Within PET-OMat-S (machine-learned potential), manganese tin tantalum oxide (MnSnTa$_{2}$O$_{8}$) (C2/m) ((100)-plane biaxial strain: +1.6%) is found to have a volume per atom of 15.4 Å3/atom.
Within r2SCAN+rVV10, copper peroxide (Cmcm) is found to have a formation enthalpy of -0.16 eV/atom.
Within PET-OMAD-S (machine-learned potential), TiMoN2 (P-6m2) (at 4 GPa) is found to have a lowest zone-center optical phonon frequency (negative if imaginary) of 211.9 cm^-1.
scandium aluminate (R3) (ordered R3 structure with 50% unlike-atom pairs) was studied in rigid-ion Morse (force field), where its G$_{Hill}$ equals 96.73 GPa, its modulus of elasticity (Hill average) equals 255.3 GPa, its frequency of the highest optical mode at Γ in the computed cell equals 856.5 cm^-1, its energy relative to the ordered R3c structure equals 12.47 meV/atom, its Poisson's ratio ν$_{H}$ in the Hill approximation equals 0.320 and its longitudinal sound velocity v$_{l}$ (polycrystalline) equals 9.617 km/s. In experiments on ScAlO3 (perovskite, Pnma), the shear modulus is 140 GPa (isotropic aggregate) and the longitudinal speed of sound is 10.08 km/s (isotropic aggregate value).
Within GGA-PBE, ordered KI$_{0.5}$Br$_{0.5}$ (P4/mmm) is found to have a B$_{0}$ of 14 GPa.
Within GGA-PBE, tin tungsten oxide (SnWO$_{5}$) (Pm) ([001] axis strained uniaxially by +2.4%) is found to have an elastic strain energy of 2.026 meV/atom and a longitudinal stress in uniaxial tension (+) or compression (−) of 1.835 GPa.
strontium titanium ruthenium oxide (Sr$_{2}$TiRuO$_{6}$) (I4/m) ((001)-plane biaxial strain: +1.6%) was studied in GGA-PBEsol (remark: doubtful), where its average in-plane normal stress (+ tensile, − compressive) equals 5.804 GPa and its spin polarisation in the vicinity of the Fermi level equals -44.14 %.
Within GW (G₀W₀@PBE), HfO2 (P42/mnm) (on the lattice of TiO2) is found to have a theoretical minimum direct band gap of 6.021 eV. In experiments on unstrained HfO2 (monoclinic, P21/c), the smallest direct gap is 5.61 eV (powder, 300 K, diffuse reflectance).
Within PBE+D3(BJ), ordered Cd$_{0.5}$Zn$_{0.5}$PS$_{3}$ (C2) is found to have a volume per atom of 20.4 Å3/atom.
ordered AlP$_{0.6}$As$_{0.4}$ (R3m) was studied in GFN1-xTB (tight binding), where its volume per atom equals 21.5 Å3/atom.
scandium copper indium oxide (ScCu$_{2}$InO$_{4}$) (P2/m) was studied in revPBE (remark: doubtful), where its hole conductivity effective mass (directional harmonic mean) equals 4.393 mₑ.
SbIn$_{2}$Bi$_{3}$ (P$\bar{6}$m2) ((10$\bar{1}$0)-plane biaxial strain: -1.5%) was studied in GGA-PBE, where its c lattice constant equals 11.87 angstrom, its density equals 8.374 g/cm³, its mean NN distance equals 3.169 angstrom, its minimum first-shell distance around Sb equals 3.197 angstrom, its first-shell Sb bond distance (max.) equals 3.237 angstrom and its strain along the (10$\bar{1}$0) plane normal equals 2.882 %.